{"compound": "tetragonal CaGe4Rh4Y", "space_group": "P4/mmm", "system": "Zr atom occupying an Y lattice site, 1 in 4", "method": "HSE06", "density of states within about 0.4 eV of the Fermi level [states/eV per atom]": 0.292}
{"compound": "tetragonal BaCaSb", "space_group": "P4/nmm", "system": "(100) surface, 7.4 Å film", "method": "r2SCAN+D3(BJ)+SOC", "density of states within about 0.2 eV of the Fermi level [states/eV per atom]": 0.971}
{"compound": "rhombohedral CoPd2Sc4Zn", "space_group": "R-3m", "system": "(10-10) surface, 5.3 Å film", "method": "r²SCAN", "density of states within about 0.2 eV of the Fermi level [states/eV per atom]": 0.809}
{"compound": "monoclinic Ba2GeP2", "space_group": "P2_1/c", "system": "Al atom occupying a Ge lattice site, 1 in 8", "method": "r²SCAN", "substitution energy [eV]": -0.14}
{"compound": "monoclinic O8W2Zr", "space_group": "C2/m", "method": "PBEsol", "extinction coefficient at 193 nm": 1.129, "long-wavelength refractive index (mean over directions)": 1.989}
{"compound": "trigonal Mo4SSe5Te2", "space_group": "P3m1", "system": "neutral vacancy on the Mo sublattice (site 4 of 4), 36-atom cell", "method": "r2SCAN+D3(BJ)", "remark": "doubtful", "net spin moment of the cell [μB]": 0.259, "largest spin moment on one atom [μB]": 0.053}
{"compound": "Li2PbGeS3Se", "space_group": "Cm", "system": "neutral Se-on-Pb antisite, 32-atom cell, from the pure elements", "method": "r²SCAN", "formation energy [eV]": 2.54}
{"compound": "Ba2CuWO6", "space_group": "I4/mmm", "system": "neutral Ba vacancy, 30-atom cell, from the pure elements", "method": "r²SCAN", "formation energy [eV]": 9.16}
{"compound": "AgIn4", "space_group": "I4/m", "system": "(001) surface, 9.8 Å film", "method": "HISS", "remark": "doubtful: the cells may differ in a second way, such as a distortion that only some of them made, so their differences needn't come from the stated change", "work function [eV]": 4.06}
{"compound": "tetragonal S2Sn", "space_group": "I-42d", "system": "(110) surface, 8.1 Å film", "method": "sX-LDA", "calculated band gap [eV]": 2.29, "expt.": "bulk S2Sn (phase not stated): band gap 2.18 eV (bulk)"}
{"compound": "hexagonal Ge3RuSr", "space_group": "P6_3/mmc", "system": "(11-20) surface, 9.2 Å film", "method": "r2SCAN+rVV10", "density of states within about 0.2 eV of the Fermi level [states/eV per atom]": 0.486}
{"compound": "monoclinic Cu3S2Sc3Se4", "space_group": "Cm", "method": "LDA", "hole mass (harmonic mean over directions) [m_e]": 0.387}
{"compound": "tetragonal OV", "space_group": "P4/nmm", "system": "(001) surface, 17.9 Å film", "method": "HSE06", "density of states within about 0.2 eV of the Fermi level [states/eV per atom]": 0.362}
{"compound": "hexagonal Al5Mo", "space_group": "P6_322", "system": "Ti atom occupying an Al lattice site (site 3 of 3), 1 in 30", "method": "SevenNet-l3i5 (machine-learned potential)", "substitution energy [eV]": -1.05}
{"compound": "Ti6CoCu", "space_group": "I4/mmm", "system": "(100) surface, 10.5 Å film", "method": "r2SCAN+rVV10", "work function [eV]": 4.05}
{"compound": "PtAg", "space_group": "P-3m1", "system": "(10-10) surface, 9.6 Å film", "method": "PBEsol", "remark": "doubtful: the cells may differ in a second way, such as a distortion that only some of them made, so their differences needn't come from the stated change", "work function [eV]": 5.10}
{"compound": "CeMo2CSi2", "space_group": "P4/mmm", "system": "As substituting for Si, 1 in 8", "method": "optB86b-vdW", "density of states within about 0.4 eV of the Fermi level [states/eV per atom]": 1.540}
{"compound": "monoclinic CoC14N2H18O5", "space_group": "Pm", "system": "Cl atom occupying an O lattice site (site 1 of 5), 1 in 5", "method": "r2SCAN+rVV10", "mean distance from the doped site to its nearest neighbour [Å]": 1.805, "change in volume per atom [%]": 6.959}
{"compound": "rhombohedral Se2Zr", "space_group": "R-3m", "method": "HSE06+D3", "calculated band gap [eV]": 0.94, "expt.": "Se2Zr (P-3m1): band gap 1.18 eV"}
{"compound": "trigonal F6HfRb2", "space_group": "P-3m1", "system": "(11-20) surface, 12.2 Å film", "method": "r²SCAN", "electron affinity [eV]": 1.28}
{"compound": "monoclinic Ca2Rh2Sb", "space_group": "C2/c", "method": "r2SCAN+SOC", "density of states within about 0.2 eV of the Fermi level [states/eV per atom]": 0.301}
{"compound": "orthorhombic AsBa4Se2", "space_group": "Cmcm", "method": "PBEsol", "bulk modulus [GPa]": 32}
{"compound": "monoclinic As3S2SbSn4Te8", "space_group": "Cm", "method": "HSE06", "calculated band gap [eV]": 0.36}
{"compound": "monoclinic Ag3AuCa2S8Si2", "space_group": "P2", "method": "r²SCAN", "mean distance from Au to its 2 nearest neighbours [Å]": 2.332, "mean distance from Ag to its 2 nearest neighbours [Å]": 2.514}